{"formula": "SnGe5N8", "sg": "Pm", "xc": "PET-MAD-S 1.6 (machine-learned potential)", "remark": "without LO-TO splitting", "top optical phonon [cm-1]": 935}
{"formula": "FeNi2Se4", "sg": "Fd-3m", "case": "on the lattice of FeNi2S4", "xc": "WC", "calculated band gap [eV]": 0.00, "experimental value": "unstrained FeNi2Se4 (C2/m): band gap = 0 eV (metallic, no gap)"}
{"formula": "ordered ZnS0.5Se0.5", "sg": "#156", "case": "+2% biaxial strain in (0001), no Poisson relaxation", "xc": "r²SCAN", "calculated band gap [eV]": 2.01}
{"formula": "KO3Cl", "sg": "R3m", "case": "on the lattice of KO3Br", "xc": "PBE", "static permittivity": 7.6, "experimental value": "unstrained KO3Cl (P21/m): static permittivity = 5.1 (298 K, at 2 MHz)"}
{"formula": "wurtzite AlSb", "case": "[11-20], [0001] shear strain component = +2.25%", "xc": "LDA", "energy relative to the unstrained cell [meV/atom]": 1.134, "shear stress [GPa]": 0.569}
{"formula": "RbGa3", "sg": "I-4m2", "case": "-1.2% biaxial strain in the (100) plane", "xc": "PBE", "energy relative to the unstrained cell [meV/atom]": 1.433, "mean in-plane stress, positive in tension [GPa]": -0.695}
{"formula": "alpha-GeSe", "case": "under biaxial strain of +2% in the (100) plane", "xc": "LDA", "lowest optical phonon at the zone centre (negative if imaginary) [cm⁻¹]": 32.82}
{"formula": "Li2ZrWO6", "sg": "#146", "case": "under biaxial strain of -4.5% in the (0001) plane", "xc": "PBE", "volume [Å³/atom]": 10.4}
{"formula": "ST12 Ge", "xc": "PBEsol", "shear modulus (Hill average) [GPa]": 47.09, "Young's modulus (Hill average) [GPa]": 112.0, "energy relative to the P63/mmc structure [meV/atom]": 90.57, "Poisson's ratio (Hill average)": 0.189, "Vickers hardness (empirical estimate) [GPa]": 7.110, "experimental value": "Ge (Fd-3m): shear modulus = 52 GPa (300 K), Young's modulus = 130 GPa; Ge (diamond cubic, Fd-3m): Poisson's ratio = 0.278 (125 to 375 K); Ge (diamond, Fd-3m): Knoop hardness = 780 kgf/mm² (300 K)"}
{"formula": "EuSiN2", "sg": "#156", "xc": "r2SCAN+rVV10", "remark": "doubtful: it includes the strain energy of another functional's geometry", "energy of formation [eV/atom]": -0.87}
{"formula": "Co5Ni", "sg": "#10", "xc": "PBEsol", "net moment [μB/atom]": 1.46}
{"formula": "Mn2Pd3Ag3", "sg": "#107", "case": "-0.75% uniaxial deformation along [001]", "xc": "PBE", "net moment [μB/atom]": 1.10}